Experiment gives TiPbO3 (Pm-3m) a C11 of 234 GPa (cubic paraelectric, 783 K) and a C44 of 62 GPa (cubic paraelectric, 783 K). Experiment gives TiPbO3 (P4mm) a Young's modulus of 81 GPa (298 K).
Task: estimate the GGA-PBEsol result for cubic TiPbO3 (space group Pm-3m).
Answer: polycrystalline shear modulus in the Voigt-Reuss-Hill approximation 101.7 GPa, VRH Young's modulus 259.3 GPa, elastic constant C11 320.8 GPa, elastic constant C12 128.4 GPa and elastic constant C44 105.5 GPa

Task: estimate the SevenNet-l3i5 (machine-learned potential) result for IrRuNa4O6 (space group C2).
Answer: polycrystalline shear modulus in the Voigt-Reuss-Hill approximation 42.65 GPa and VRH Young's modulus 110.9 GPa

Q: What does PET-OMat-S (machine-learned potential) give for MnNbB2 (space group Amm2)?
A: The polycrystalline shear modulus in the Voigt-Reuss-Hill approximation is 165.1 GPa, the VRH Young's modulus is 401.8 GPa, the Poisson's ratio (Hill) is 0.217, the aggregate compressional wave velocity VP is 8.109 km/s, the polycrystalline transverse sound velocity is 4.876 km/s and the Debye temperature derived from elastic moduli is 742.0 K.

In experiments on SnO2 (P42/mnm), the shear modulus is 101.8 GPa (single crystal, average of measured elastic constants) and the Young's modulus is 236 GPa (298 K).
Task: estimate the r²SCAN result for cubic fluorite SnO2.
Answer: polycrystalline shear modulus in the Voigt-Reuss-Hill approximation 68.22 GPa, VRH Young's modulus 186.1 GPa and relative energy (rutile phase = 0) 280.5 meV/atom